With optB88-vdW, we obtain for Sc4SiSeS2 in P2/m a computed Eg of 0.00 eV. Calculations on rhombohedral Ca1 H1 Mg1 P1 in #166 ((11-20) in-plane biaxial strain of +1%) with DFT (r2SCAN) yield a computed Eg of 1.66 eV. Calculations on BeCu2SnSeS3 in P1 (at 10 GPa) with DFT-PBEsol yield a computed Eg of 0.68 eV. Calculations on cubic Al8 As7 N1 in #216 with hybrid DFT (HSE06) yield a computed Eg of 0.37 eV. Calculations on In5AlSb3As3 in P3m1 with hybrid DFT (HSE06) yield a computed Eg of 0.00 eV. Calculations on tetragonal Ca1 Cu1 Sb1 in #129 with hybrid DFT (HSE06) yield a computed Eg of 0.00 eV. With HSE12, we obtain for Y2LuAuZn2 in P-3m1 a computed Eg of 0.00 eV. Calculations on tetragonal Bi2 Se2 Te1 in #139 with hybrid DFT (HSE06) yield a computed Eg of 0.00 eV. In experiments on Bi2 Se2 Te1 (alloy, R-3m), the band gap is 0.25 eV (ARPES at 10-80 K). Calculations on chalcopyrite zinc tin phosphide (+2.4% biaxial (100) strain at constant perpendicular cell length) with DD-r2SCANH+SOC yield a computed Eg of 1.35 eV. Measurements on unstrained ZnSnP2 (I-42d) find a band gap of 1.45 eV (298 K). With HSE12s, we obtain for cubic Ca1 Li2 in #227 (in the unit cell of CaAl2) a computed Eg of 0.00 eV. Calculations on K2NiF4-type Ca2SiO4 in I4/mmm (+2% biaxial strain in the (100) plane) with hybrid DFT (HSE06) yield a computed Eg of 6.07 eV. With DSH, we obtain for monoclinic Al3 Ga3 In1 P4 Sb3 in #8 ((001) in-plane biaxial strain of +1.5%) a computed Eg of 0.97 eV.